DFT results

GGA-PBEsol gives tetragonal La$_3$FeAl$_2$O$_9$ (#123) (remark: doubtful) a maximum site-projected spin moment of 2.084 μ_B.
GGA-PBE gives an atomically thin sheet of Ga$_2$SeS a direction-averaged hole mass m$_h$ (harmonic mean) of 3.115 m₀.
GGA-PBEsol gives rock-salt ScN (Fm-3m) (+3% biaxial strain in the (001) plane) a lowest Γ-point phonon frequency excluding acoustic modes (imaginary reported as negative) of 200.3 cm-1.
GGA-PBEsol predicts that cubic Li$_2$AuGa (#216) has a mean atomic volume of 14.6 A^3/atom. In experiments on it, the volume is 14.81 Å³/atom (diffraction).
r²SCAN gives monoclinic SnGe$_4$SeTe$_4$ (#8) (+2% biaxial strain in the (010) plane, other dimensions held) a m$_e$* of 0.24 m₀.
r²SCAN gives orthorhombic LaTaN$_2$O (#69) (+2% uniaxial strain along [010]) a theoretical lowest direct bandgap of 1.024 eV. Experiment gives unstrained LaTaN2O (alloy, Imma) a band gap of 2.0 eV (optical measurement).
GGA-PBE predicts that hexagonal Zr$_4$HgGeC$_2$ (#187) has a mean atomic volume of 17.4 A^3/atom.
PW91 gives YInN2 (R-3m) (remark: doubtful: it includes the strain energy of another functional's geometry) an energy relative to the P$\bar{3}$m1 ordering of -11.55 meV/atom.
GGA-PBEsol predicts that rhombohedral bismuth telluride (Bi$_2$Te$_3$) (#166) (-2.25% biaxial strain in the (0001) plane) has a m$_e$* of 0.08 m₀. Experimentally, unstrained Bi2Te3 (tetradymite, R-3m) has an electron mass of 0.58 m_e (density-of-states).
GGA-PBE predicts that orthorhombic dinickel germanide (Ni$_2$Ge) (#62) (+1.5% biaxial strain in the (010) plane) has a N(E) within ~0.4 eV of E$_F$ of 0.490 states/eV per atom, a strain energy E$_s$ of 2.991 meV/atom and an average of the two in-plane principal stresses (tension taken as positive) of 2.726 GPa.
GGA-PBEsol gives monoclinic indium oxide (In$_2$O$_3$) (#12) a crystal density of 6.970 g/cm³, a mean nearest-neighbour distance of 2.090 Å, an a of 12.12 Å, a unit cell dimension b of 3.314 Å, a lattice constant c of 6.864 Å and a conventional-cell β of 106.3 deg. Experiment gives In2O3 (bcc, Ia-3) a density of 7.18 g/cm³.
PET-MAD-S 1.6 (machine-learned potential) gives orthorhombic Ge$_2$N$_2$O (#36) (-0.5% biaxial strain in the (001) plane) a strain energy E$_s$ of 0.375 meV/atom and an average of the two in-plane principal stresses (tension taken as positive) of -0.907 GPa.
PBE+D3(BJ) gives 3R-molybdenum disulfide (#160) a mean atomic volume of 17.2 A^3/atom. When it is measured, the volume is 17.68 Å³/atom (diffraction).
rigid-ion Morse (force field) predicts that triclinic NiZnO$_2$ (#1) (remark: doubtful: it relaxed to a cell whose proportions differ from the given one's by over 8%) has a bulk modulus of 159 GPa.
optB88-vdW gives CdI2-type hafnium diselenide an elastic stiffness c33 of 36.19 GPa, an elastic stiffness c44 of 10.09 GPa and a polycrystalline Poisson's ratio ν (Hill average) of 0.222.
WC predicts that tetragonal barium copper sulfur fluoride (BaCuSF) (#129) (on the lattice of BaCuSeF) has a direction-averaged hole mass m$_h$ (harmonic mean) of 1.001 m₀.
r²SCAN predicts that tetragonal BaCaHf$_2$O$_6$ (#123) (remark: doubtful: it includes the strain energy of another functional's geometry) has a heat of formation of -3.66 eV atom⁻¹.
DFT-LDA predicts that MnB2 (P6/mmm) (+1.6% biaxial strain in the (0001) plane, other dimensions held) has a N(E) within ~0.4 eV of E$_F$ of 0.331 states/eV per atom and a maximum site-projected spin moment of 2.050 μ_B. Experimentally, unstrained MnB2 (P6/mmm) has an ordered moment of 2.6 μB (for Mn, 77 K).
r²SCAN gives trigonal SrCd$_2$Sb$_2$ (#164) a lowest Γ-point phonon frequency excluding acoustic modes (imaginary reported as negative) of 44.76 cm-1.
GGA-PBEsol gives orthorhombic tridymite (silica) (#20) a lowest Γ-point phonon frequency excluding acoustic modes (imaginary reported as negative) of 44.94 cm-1, a relative permittivity ε$_r$ (electronic contribution, averaged over directions) of 2.215 and a zero-frequency electronic refractive index (directional average) of 1.488. Experimentally, SiO2 (amorphous) has an electronic permittivity of 2.25. Experimentally, SiO2 (quartz, P3121) has a refractive index of 1.5418 (at 656.3 nm, 293 K).
r²SCAN predicts that natisite-type lithium titanium silicate (+0.75% biaxial strain in the (001) plane) has a m$_e$* of 2.36 m₀.
GGA-PBE predicts that orthorhombic V$_2$NbMoO$_8$ (#65) has a heat of formation of -2.32 eV atom⁻¹.
DFT-LDA gives CdI2-type magnesium iodide (#164) an elastic stiffness c33 of 25.15 GPa, an elastic stiffness c44 of 7.09 GPa and a polycrystalline Poisson's ratio ν (Hill average) of 0.256.
r²SCAN gives cubic niobium phosphide (NbP) (#225) a N(E) within ~0.2 eV of E$_F$ of 0.685 states/eV per atom and an average band velocity magnitude at E$_F$ of 7.331 10⁵ m/s.